Calculated properties

A substitutional aluminum impurity at the gallium site in tetragonal GaNi<sub>2</sub>O<sub>4</sub> (No. 141) (1 of 4 replaced) was studied in DFT-HSE06 (remark: doubtful: it includes the strain energy of another functional's geometry), where its ΔE<sub>sub</sub> equals -2.71 eV.

Within DFT-HSE06, tetragonal NbTlNa<sub>2</sub>O<sub>4</sub> (No. 121) is found to have a calculated minimum direct energy gap of 4.753 eV.

The (010) face of monoclinic IrBa<sub>3</sub>O<sub>6</sub> (No. 12) (9.0 Å slab) was studied in DFT-PBEsol (remark: not the ground state; doubtful: the cell isn't fully relaxed), where its net magnetic moment μ equals 0.10 Bohr magnetons per atom.

Within DFT-PBEsol, a substitutional tellurium impurity at the sulfur site (next to 3 Sn) in rhombohedral Sn<sub>3</sub>VS<sub>8</sub> (No. 166) (1 of 16 replaced) is found to have an electronic DOS in a window of about ±0.4 eV centered on the Fermi energy of 0.385 states/eV per atom, a spin polarization near E<sub>F</sub> of 10.71 %, a cell spin magnetic moment of 1.3 μB and a largest on-site spin moment of 1.008 μB.

Within DFT-HSE06, post-titanite CaGe<sub>2</sub>O<sub>5</sub> is found to have a length of lattice vector a of 7.344 Å, a lattice parameter b of 8.274 Å and a c-axis lattice parameter of 5.716 Å. In the lab, it shows a = 7.306, b = 8.268, c = 5.714 Å (single crystal, 298 K, single-crystal X-ray diffraction, on the paper's own axes).

Within OFR2, hexagonal PtRu<sub>4</sub> (No. 194) is found to have an electronic DOS in a window of about ±0.2 eV centered on the Fermi energy of 0.965 states/eV per atom.

The (110) face of tetragonal Ru<sub>5</sub>NbSi<sub>4</sub> (No. 123) (6.2 Å slab) was studied in DFT-r2SCAN, where its average nearest-neighbor distance equals 2.506 Å, its slab thickness d between the centres of the outermost atoms equals 4.666 Å and its minimum nearest-neighbour distance equals 2.457 Å.

Sb substituting for Si in Ba2SiS4 (Ama2) (1 in 4) was studied in r2SCAN+D3(BJ), where its calculated width of the largest electronic gap close to E<sub>F</sub> equals 1.426 eV and its calculated energy of the lowest unoccupied state relative to the highest occupied state equals 0.593 eV.